{"formula": "trigonal Ti2C", "sg": "R-3m, #166", "xc": "PBEsol", "electronic density of states near the Fermi level (within about 0.2 eV) [states/eV per atom]": 0.606, "Fermi velocity averaged over the Fermi surface [10⁵ m/s]": 2.959}
{"formula": "Al2YInN4", "sg": "P-42m, #111", "case": "+0.5% biaxial strain in the (110) plane", "xc": "PBE", "CBM effective mass [m_0]": 0.21}
{"formula": "La2Co3Cu3", "sg": "Pmmm", "xc": "RPBE", "remark": "doubtful", "electronic density of states near the Fermi level (within about 0.2 eV) [states/eV per atom]": 0.623}
{"formula": "ScCsRb2F6", "sg": "I4/m, #87", "xc": "r2SCAN", "remark": "doubtful", "hole effective mass m_h* harmonically averaged over directions [m_0]": 3.534}
{"formula": "TiO2", "sg": "P42/nmc", "case": "on the lattice of ZrO2", "lab value": "unstrained TiO2 (anatase, I41/amd): smallest direct gap 3.98 eV (experiment quoted from earlier work)", "xc": "PBE", "calculated E_g^dir [eV]": 1.998}
{"formula": "HgCu5SbO6", "sg": "P-31c, #163", "xc": "PBE", "electronic density of states near the Fermi level (within about 0.4 eV) [states/eV per atom]": 0.182}
{"formula": "Ga3InN4", "sg": "Pm, #6", "lab value": "Ga3InN4 (alloy, P63mc): band gap 2.55 eV (film, 105 nm, 295 K, optical transmission)", "xc": "PBEsol0", "calculated E_g^dir [eV]": 2.611}
{"formula": "Sn2GeSiO8", "sg": "C2", "case": "-0.75% biaxial strain in the (100) plane", "xc": "SevenNet-0 (machine-learned potential)", "ΔE vs. the undeformed cell [meV/atom]": 0.164, "mean biaxial stress (tension positive) [GPa]": -0.203}
{"formula": "Ga4PAsSb2", "sg": "Cm, #8", "case": "-3% biaxial strain in the (001) plane", "xc": "MACE-MPA-0 (machine-learned potential)", "ΔE vs. the undeformed cell [meV/atom]": 14.46, "mean biaxial stress (tension positive) [GPa]": -3.061}
{"formula": "YSc2Al3N6", "sg": "C2/m", "xc": "PBEsol", "frequency of the lowest Γ-point optical mode (negative values denote imaginary frequencies) [cm⁻¹]": -117.3, "relative permittivity ε_r (electronic contribution, averaged over directions)": 8.072, "long-wavelength index of refraction (isotropic average)": 2.841}
{"formula": "CdYKN2", "sg": "P-4m2, #115", "xc": "PBEsol", "enthalpy of formation [eV/atom]": -0.41}
{"formula": "MoWO6", "sg": "P2_1/m, #11", "xc": "r2SCAN+rVV10", "volume [Å^3/atom]": 12.3}
{"formula": "Sn4S7Se", "sg": "R3m", "case": "+2% uniaxial strain along [0001], other dimensions held", "xc": "PBE", "nearest-neighbor distance averaged over all atoms [Å]": 2.622, "shortest bond length from S to its first coordination sphere [Å]": 2.609, "first-shell S bond distance (max.) [Å]": 2.623}
{"formula": "Cd2SSe", "sg": "P4/mmm", "case": "+1.6% uniaxial strain along [001], other dimensions held", "xc": "PBEsol+D3", "frequency of the lowest Γ-point optical mode (negative values denote imaginary frequencies) [cm⁻¹]": 41.17}
{"formula": "wurtzite GaSb", "sg": "P6_3mc, #186", "xc": "PET-OMAD-S (machine-learned potential)", "volume [Å^3/atom]": 28.5}
{"formula": "zinc-blende SiGe", "sg": "F-43m", "case": "-2.25% biaxial strain in the (001) plane, other dimensions held", "lab value": "Si0.5Ge0.5 (diamond-type random alloy, Fd-3m): highest zone-centre phonon 490 cm⁻¹ (film, 300 K, Raman scattering)", "xc": "PBEsol", "remark": "without LO-TO splitting", "top zone-centre optical mode [cm⁻¹]": 431}